Calculated properties

Crystal  Space group  System  Functional  Remark  Result  measured
A15 GeV3  #223  [110], [001] shear strain component = +3.6%  rMS-RPBEl  -  mean density of states in a window of roughly ±0.2 eV centred on E_F 1.394 states/eV per atom  -
Be2Si2BiAs3  C2  -  r²SCAN  -  E_onset (α = 10 μm⁻¹) 2.236 eV; R(589 nm) 38.76 %; real part of the complex refractive index at 589 nm 4.280; 589 nm extinction coefficient 0.272; real part of the complex refractive index at 193 nm 1.419; 193 nm extinction coefficient 2.680  -
tetragonal Ca2Ge3InIr4  #115  -3.6% strain along [001], no Poisson relaxation  MACE-MPA-0 (machine-learned potential)  -  E(ε) − E(0) 14.05 meV/atom; uniaxial tensile stress (negative in compression) -6.813 GPa  -
trigonal C6Hf2Si3W  #156  -  PET-OMat-S (machine-learned potential)  without LO-TO splitting  highest Γ-point phonon frequency 812 cm^-1  -
cubic Al3GaN4  #215  -  GGA-PBEsol  -  wavenumber of the lowest-lying optical phonon at the Brillouin zone centre (negative if imaginary) 242.8 cm^-1; average ε_∞ 4.904; n_avg (long-wavelength limit, mean over directions) 2.215; Δn (n_e − n_o) 0.000  -
cubic PdSe2  #205  external pressure of 5 GPa  PET-MAD-S 1.6 (machine-learned potential)  -  atomic volume 19.3 A^3/atom  PdSe2 (Pbca) at ambient pressure: volume 21.20 Å³/atom (diffraction)
hexagonal CoMn6Ni  #187  -  PET-OMat-S (machine-learned potential)  -  atomic volume 10.6 A^3/atom  -
RbLi2YCl6  R-3  -  GGA-PBEsol  without LO-TO splitting  highest Γ-point phonon frequency 322 cm^-1  -
Zr3S3Se2Te  Cm  -  rev-vdW-DF2  -  mean density of states in a window of roughly ±0.2 eV centred on E_F 0.158 states/eV per atom  -
tetragonal Co5Ti3  #123  -  PET-OMat-S (machine-learned potential)  -  E_f -0.27 eV atom⁻¹  -
trigonal Co2NiSi5Ti  #156  -  SCAN  -  atomic volume 13.1 A^3/atom  -
cubic FeMnPtTi  #216  -  PBEsol+DMFT  -  maximum PM-phase persistent d-shell moment 3.595 Bohr magnetons; instantaneous d-shell moment (maximum over sites) 3.741 Bohr magnetons  -
orthorhombic Co2NbRu2Ta  #44  -  LDA  -  theoretical bandgap energy 0.00 eV  -
cubic AsU  #221  -  rVV10  -  mean density of states in a window of roughly ±0.2 eV centred on E_F 1.393 states/eV per atom; mean Fermi speed 1.518 10⁵ m/s; electron spin polarization in an energy window around E_F 80.47 %; Voigt–Reuss–Hill shear modulus 28.28 GPa; Young's modulus E in the Hill approximation 76.99 GPa; single-crystal elastic constant C11 168.2 GPa  -
orthorhombic Al6Co3Ni  #38  -  r²SCAN  doubtful: it includes the strain energy of another functional's geometry  E_f -0.48 eV atom⁻¹  -
monoclinic AlGa2P3  #8  -  PBEsol+D3  -  theoretical direct band gap 1.496 eV  -
tetragonal Ag6GeO8S  #141  +0.5% equibiaxial strain in (001)  HSE  -  theoretical bandgap energy 0.78 eV  -
Zr2OF5  Imm2  on the lattice of Ti2OF5  r²SCAN  -  R(589 nm) 0.896 %; real part of the complex refractive index at 589 nm 1.186; 589 nm extinction coefficient 0.091; real part of the complex refractive index at 193 nm 2.175; 193 nm extinction coefficient 0.407  -
BaLaFeTaO6  I-4  -0.8% uniaxial strain along [100]  PBEsol+DMFT  -  theoretical bandgap energy 1.80 eV  -
SrMgAg2In2  P-3m1  -  r2SCAN+SOC  -  E_f -0.33 eV atom⁻¹  -
RhSnS  P21/c  -  MS-PBEl  -  E_onset (α = 10 μm⁻¹) 0.976 eV; R(589 nm) 48.58 %; real part of the complex refractive index at 589 nm 4.508; 589 nm extinction coefficient 2.176; real part of the complex refractive index at 193 nm 1.478; 193 nm extinction coefficient 1.967  -
tetragonal Au3Li4Sb  #139  -  PET-MAD-S 1.6 (machine-learned potential)  -  single-crystal elastic constant C44 29.88 GPa; ν (Hill average) 0.296; polycrystalline longitudinal sound velocity 3.048 km s⁻¹; transverse acoustic velocity v_T in polycrystalline form 1.640 km s⁻¹; Debye characteristic temperature from elastic data 215.1 K  -
tetragonal Au7Co  #139  -  PBEsol+DMFT  -  maximum PM-phase persistent d-shell moment 1.909 Bohr magnetons; instantaneous d-shell moment (maximum over sites) 1.980 Bohr magnetons  -
monoclinic C10H5F5Fe  #11  external pressure of 3 GPa  HSE06+D3  -  theoretical direct band gap 4.950 eV  -
triclinic C10H12N2O8S2  #2  -  HISS  -  theoretical bandgap energy 5.51 eV  -
tetragonal BaCuSn3  #107  -  MS1  -  mean density of states in a window of roughly ±0.2 eV centred on E_F 0.265 states/eV per atom  -
monoclinic CGe3Sn2  #8  -  vdW-DF3-opt2  -  atomic volume 22.1 A^3/atom  -
Mg2LaZnAs3  P63/mmc  on the lattice of Mg2LaZnP3  GGA-PBEsol  doubtful: the gap is so narrow that the bands may be inverted  CBM effective mass 0.38 m_0  -
monoclinic AgCu5Ni2  #12  -2% equibiaxial strain in (010)  HISS  -  theoretical bandgap energy 0.00 eV  -
tetragonal S4Sc2Sr  #97  -  PET-MAD-S 1.6 (machine-learned potential)  doubtful: the cell is unstable against strain in DFT  single-crystal elastic constant C11 57.21 GPa; single-crystal elastic constant C12 12.80 GPa; single-crystal elastic constant C13 12.37 GPa; single-crystal elastic constant C33 126.2 GPa; single-crystal elastic constant C44 -1.31 GPa  -
hexagonal Co4CuPd  #174  uniaxially strained by +0.8% along [11-20]  SevenNet-l3i5 (machine-learned potential)  -  atomic volume 11.9 A^3/atom  -
rhombohedral Al2LaO6Y  #155  -  SCAN  doubtful  harmonic average of the effective mass of holes over crystal directions 1.037 m_0  -